First-principles data

DFT (r2SCAN) gives Pt$_7$Ag$_4$ intermetallic (C2/m) a cell volume per atom of 15.9 Å^3/atom. DFT (r2SCAN) predicts that AlB$_4$N$_5$ (I-4m2) has a cell volume per atom of 6.7 Å^3/atom. hybrid DFT (HSE06) gives Rh$_2$Ga$_2$Sn intermetallic (P-3m1) a cell volume per atom of 16.8 Å^3/atom. DFT (PBEsol) gives Ni7Au2 (P-31m) a cell volume per atom of 12.0 Å^3/atom. SCAN+rVV10 predicts that Hf4Zr2InBi2 (Amm2) has a cell volume per atom of 22.5 Å^3/atom. Experiment gives unstrained C (Fd-3m) a volume of 5.67 Å³/atom (303 K, diffraction). MEAM (force field) predicts that carbon (C2/m) (-1% [100] uniaxial strain) (remark: doubtful: it relaxed to a cell whose proportions differ from the given one's by over 8%) has a cell volume per atom of 6.0 Å^3/atom. Experiment gives unstrained Se (P3221) a volume of 27.10 Å³/atom (diffraction). DFT (LDA) gives gray selenium (+4.5% [11-20] uniaxial strain) (remark: doubtful: it relaxed to a cell whose proportions differ from the given one's by over 8%) a cell volume per atom of 23.4 Å^3/atom. SevenNet-0 (machine-learned potential) predicts that PtAgCu$_2$ intermetallic (Pmm2) has a cell volume per atom of 14.6 Å^3/atom. In the lab, NaFeO2 (Pna21) shows a volume of 13.60 Å³/atom (diffraction). DFT (PBEsol) predicts that alpha-NaFeO2 (R-3m) (remark: not the ground state; doubtful: the run may have ended in a false, metastable or unconverged electronic or spin state) has a cell volume per atom of 10.5 Å^3/atom. BEEF-vdW gives Ga$_3$In$_2$P$_4$Sb (R3m) a cell volume per atom of 25.2 Å^3/atom. MACE-MPA-0 (machine-learned potential) predicts that Ga$_3$In$_2$NSb$_4$ (R3m) has a cell volume per atom of 29.0 Å^3/atom. DFT (PBEsol) predicts that Sc$_2$Cu$_2$In intermetallic (P4/mbm) has a cell volume per atom of 17.5 Å^3/atom.